Calculated properties

- tetragonal MoB: DFT (r2SCAN) ΔHf -0.53 eV/atom; vs expt.: formation enthalpy = -0.538 eV per atom (at 298 K)
- NaZnBi (space group P4/nmm): DFT (r2SCAN) D_calc 6.38 g/cm³, energy relative to competing phases 8 meV atom⁻¹, cohesive energy per atom 1.89 eV/atom, N(EF) 0.12 per eV per atom
- ZnInPS (space group Pca2₁): hybrid DFT (HSE06) volume 22.8 Å3/atom
- TiTeS (space group P-3m1): vdW-DF3-opt2 ΔHf -1.03 eV/atom